* hexagonal N8Pb3Si3 (space group P-6), under biaxial strain of -0.8% in the (0001) plane: WC theoretical smallest direct gap 0.346 eV
* orthorhombic BaGa2Se4 (space group Cccm): GGA-PBEsol theoretical smallest direct gap 1.870 eV
* CH3Cl (space group Cmc21): HSE06+D3 theoretical smallest direct gap 7.271 eV
* delafossite AlCuO2 (space group R-3m), +3% uniaxial deformation along [1-100]: DFT-LDA (remark: doubtful: the result may owe much to the strain of another method's geometry) theoretical smallest direct gap 2.565 eV
* monoclinic C3ClN (space group P21/m), under 3 GPa: DFT-LDA theoretical smallest direct gap 3.516 eV
* orthorhombic Be2Cd4HgMgTe8 (space group Imm2): HSE06 hybrid DFT theoretical smallest direct gap 1.690 eV, hole mass (harmonic mean over directions) 0.272 m_e
* triclinic C16H12N8Se2 (space group P-1), under 1.5 GPa: HSE06+D3 theoretical smallest direct gap 2.798 eV
* 1T-S2Ti (space group P-3m1), applied [1-100]–[11-20] shear of +4.5%: HSE06+D3(BJ) (remark: doubtful) theoretical smallest direct gap 0.927 eV
* AgC2N3 (space group Pnma), +3% biaxial strain in the (001) plane: r2SCAN-L theoretical smallest direct gap 3.903 eV
* GeBiSe (space group C2/m): B3PW91 (remark: doubtful) theoretical smallest direct gap 0.945 eV
* Pb4GaVO8 (space group Cmmm), at 2 GPa: r2SCAN meta-GGA theoretical smallest direct gap 1.373 eV
* Cu2CdGeS2Te2 (space group Fmm2), -0.75% uniaxial strain along [001]: Hartree-Fock theoretical smallest direct gap 6.808 eV
* rhombohedral As4Ga4InP (space group R3m), under 6 GPa: PBEsol+D3(BJ) theoretical smallest direct gap 0.537 eV
* rhombohedral HgPSb (space group R3m), at the lattice parameters of HgAsP: HSE06 hybrid DFT (remark: doubtful: it relaxed to a cell whose proportions differ from the given one's by over 8%) theoretical smallest direct gap 1.460 eV
* α-CdP2, under biaxial strain of +2% in the (100) plane: MVS theoretical smallest direct gap 1.803 eV; vs measured: unstrained CdP2 (P43212): band gap 2.02 eV (single crystal, 293 K)
* CaAl2ZrO6 (space group R3): GGA-PBEsol theoretical smallest direct gap 4.485 eV
* orthorhombic Hg2Mg3Se2Te3 (space group Imm2): HSE06 hybrid DFT theoretical smallest direct gap 1.447 eV
* hexagonal BiF3 (space group P63/mmc), under 5 GPa: TASK theoretical smallest direct gap 7.048 eV
* tetragonal AsKMgO4 (space group I-4): HSEsol theoretical smallest direct gap 5.856 eV, hole mass (harmonic mean over directions) 5.460 m_e
* LiH2I (space group P21/m): DFT-LDA theoretical smallest direct gap 4.833 eV
* tetragonal perovskite KNbO3, applied [110]–[001] shear of +3.6%: evGW@r2SCAN theoretical smallest direct gap 5.166 eV
* monoclinic STeY (space group Cm), at the lattice parameters of YSeS: B1WC theoretical smallest direct gap 2.186 eV
* InAl4P4As (space group I-4): RS-DDH theoretical smallest direct gap 2.726 eV
* hexagonal NaSbSr (space group P63/mmc): HSE06 hybrid DFT theoretical smallest direct gap 0.292 eV
* post-perovskite Ga2O3: HSE06@PBE theoretical smallest direct gap 3.081 eV; vs measured: Ga2O3 (β, C2/m): smallest direct gap 4.9 eV (ARPES)
* trigonal Hf2Se10Sn2Zr (space group P-3m1): HSEsol theoretical smallest direct gap 1.605 eV
* SnGe5Se12 (space group C2): HSE06 hybrid DFT theoretical smallest direct gap 2.593 eV
* trigonal I6MgNaSb (space group P312): HSE06 hybrid DFT theoretical smallest direct gap 3.000 eV
* Pb3CdSeTe3 (space group Cm), +3% biaxial strain in the (001) plane: HSE06 hybrid DFT theoretical smallest direct gap 1.442 eV
* monoclinic AsGeS3 (space group C2/m): GW (G0W0 from PBE) theoretical smallest direct gap 2.440 eV, median energy of the optical transitions 4.967 eV
* rhombohedral Hf7Mg2O16 (space group R-3): HSE06 hybrid DFT theoretical smallest direct gap 5.237 eV
* monoclinic Ba2PbS4Sr (space group P2/m), at the lattice parameters of Ba2SrCaS4: RS-DDH theoretical smallest direct gap 3.400 eV